{"compound": "LiNi2O4", "space_group": "Imma", "method": "r²SCAN+U", "cell volume per atom [Å3/atom]": 9}
{"compound": "K3NdSm2Se6", "space_group": "C2/m", "method": "r²SCAN+rVV10", "cell volume per atom [Å3/atom]": 30}
{"compound": "Al2O3", "space_group": "C2/m", "lab value": "volume = 9.37 Å³/atom (diffraction)", "method": "r²SCAN", "cell volume per atom [Å3/atom]": 11}
{"compound": "Ag4AuZn10", "space_group": "C2/m", "method": "r²SCAN", "cell volume per atom [Å3/atom]": 16}